DFT results

## Tl2TeSeO6F2 in Pm
r²SCAN results
theoretical band-gap energy: 1.76 eV

## Y3MgO in Pm-3m, no. 221, on the lattice of MgLa3O
HSE06 results
density of states N(E) averaged over approximately EF ± 0.2 eV: 0.486 states/eV per atom

## CuLaSi in I-4m2, no. 119
r2SCAN+D4 results
density of states N(E) averaged over approximately EF ± 0.2 eV: 0.619 states/eV per atom

## ZnLu2Sb in Amm2, no. 38
r²SCAN results
density of states N(E) averaged over approximately EF ± 0.2 eV: 0.540 states/eV per atom
mean Fermi velocity ⟨vF⟩: 4.356 10⁵ m/s
Drude plasma energy ħω_p averaged over directions: 3.556 eV
orientation-averaged ρλ product: 18.69 10⁻¹⁶ Ω m²

## Li3PTeSe3 in Cm, no. 8
r²SCAN results
lattice parameter along the a axis: 8.620 Å
lattice constant b: 8.602 Å
lattice constant c: 6.732 Å
theoretical density: 3.517 g/cm³
mean NN distance: 2.372 Å
cell angle beta (conventional cell): 128.0 deg

## anatase titanium dioxide in I41/amd, no. 141, -0.75% uniaxial strain along [100]
HSE06 results
theoretical band-gap energy: 3.67 eV
experimental value: unstrained TiO2 (anatase, I41/amd): band gap 3.2 eV (bulk value)

## ordered Hg0.5Mg0.5Se in Pmc21, no. 26, +3.6% biaxial strain in the (001) plane, other dimensions held
PBEsol results
frequency of the lowest Γ-point optical mode (negative values denote imaginary frequencies): 24.19 cm^-1

## ZnFe3 in Pm-3m, no. 221
HISS results
remark: doubtful: the run may have ended in a false, metastable or unconverged electronic or spin state
elastic constant C11: 117.6 GPa
elastic constant C12: 158.1 GPa
elastic constant C44: -121.0 GPa

## ordered Mg0.25Zn0.75O in R-3m, no. 166
HSE06 results
theoretical band-gap energy: 3.36 eV
experimental value: Mg0.25Zn0.75O (alloy, P63mc): band gap 3.83 eV (film, optical absorption)

## molybdenum diarsenide (MoAs2) in C2/m, no. 12, started as C2/m
PBEsol+SOC results
density of states N(E) averaged over approximately EF ± 0.2 eV: 0.361 states/eV per atom

## IrLaSiP in P4/nmm, no. 129
LAK results
theoretical band-gap energy: 0.00 eV

## Zr2Co in I4/mmm, on the lattice of Ti2Co
HSE06 results
density of states N(E) averaged over approximately EF ± 0.2 eV: 0.483 states/eV per atom
mean Fermi velocity ⟨vF⟩: 4.941 10⁵ m/s

## ZrNbGeS6 in P3m1
r2SCAN+rVV10 results
average volume per atom: 20.5 Å^3/atom

## Cu2CdSiS2Te2 in C2, +2% uniaxial strain along [001]
PBEsol results
remark: without LO-TO splitting
highest phonon wavenumber at q = 0 (without LO–TO splitting): 456 cm^-1

## theta-MnN in I4/mmm, -1.5% uniaxial strain along [110]
r²SCAN results
lattice parameter along the a axis: 2.965 Å
lattice constant c: 4.153 Å
theoretical density: 6.276 g/cm³
mean NN distance: 2.073 Å
shortest bond length from N to its first coordination sphere: 2.073 Å
longest N bond length in the first coordination shell: 2.119 Å
experimental value: unstrained MnN (I4/mmm): a = 2.994, c = 4.175 Å (synchrotron powder X-ray diffraction)

## aluminum monoxide (AlO) in Immm, no. 71
PET-OMat-S (machine-learned potential) results
directionally averaged lattice thermal conductivity κL at room temperature: 31.89 W m⁻¹ K⁻¹
direction-averaged lattice contribution to the thermal conductivity at room temperature with every element isotopically pure: 31.91 W m⁻¹ K⁻¹

## BaLaPd2Sb2 in P-3m1
HSE06 results
average volume per atom: 27.8 Å^3/atom

## ordered W2CSi0.5Ge0.5 in P-6m2, no. 187, on the lattice of Ta4C2SiGe
HSE06 results
density of states N(E) averaged over approximately EF ± 0.2 eV: 0.424 states/eV per atom

## AlPt2Ti2Sb in I-42d, no. 122
LDA results
remark: doubtful
me*: 0.57 mₑ

## TiLi2K2Te4 in C222, no. 21
HSE06 results
average volume per atom: 33.5 Å^3/atom

## In2Al3PAs4 in I-4m2
PBEsol results
average volume per atom: 24.3 Å^3/atom

## Cu2SbAsS8 in C2
DD-r2SCANH results
theoretical Eg^dir: 1.845 eV

## chalcopyrite zinc tin nitride, +0.5% biaxial strain in the (001) plane
r²SCAN results
remark: without LO-TO splitting
highest phonon wavenumber at q = 0 (without LO–TO splitting): 658 cm^-1

## orthorhombic nickel germanide, +2% uniaxial strain along [001], other dimensions held
PBEsol results
density of states N(E) averaged over approximately EF ± 0.2 eV: 0.327 states/eV per atom
strain energy: 3.081 meV per atom
σ_uniaxial (tensile > 0): 3.594 GPa

## IrMo5 in Cmmm, no. 65
HSE06 results
density of states N(E) averaged over approximately EF ± 0.2 eV: 0.737 states/eV per atom

## L12 Rh3V, +1.5% uniaxial strain along [111], other dimensions held
HSE06 results
density of states N(E) averaged over approximately EF ± 0.2 eV: 0.392 states/eV per atom
mean Fermi velocity ⟨vF⟩: 6.397 10⁵ m/s
strain energy: 5.283 meV per atom
σ_uniaxial (tensile > 0): 8.365 GPa

## PbBaSe2 in R-3m, no. 166
WC results
remark: doubtful: it includes the strain energy of another functional's geometry
enthalpy of formation: -1.27 eV atom⁻¹

## ordered Hg0.8Zn0.2S in I-4m2, no. 119
r²SCAN results
lattice parameter along the a axis: 4.088 Å
lattice constant c: 29.45 Å
theoretical density: 6.938 g/cm³
mean NN distance: 2.502 Å
shortest bond length from Hg to its first coordination sphere: 2.558 Å
longest Hg bond length in the first coordination shell: 2.561 Å

## RbBeP in P63/mmc
PBEsol results
remark: doubtful
total (electronic + ionic) dielectric constant: 10.5

## cubic aluminum arsenide, +1.5% biaxial strain in the (110) plane
evGW0@r2SCAN results
theoretical band-gap energy: 2.15 eV
experimental value: unstrained AlAs (zincblende, F-43m): band gap 2.13 eV (300 K)

## Al2Ru3W in P4/mmm, no. 123, -2% biaxial strain in the (100) plane
HISS results
average volume per atom: 13.3 Å^3/atom

## Sc3Ag2Al in P-3m1
r²SCAN results
enthalpy of formation: -0.36 eV atom⁻¹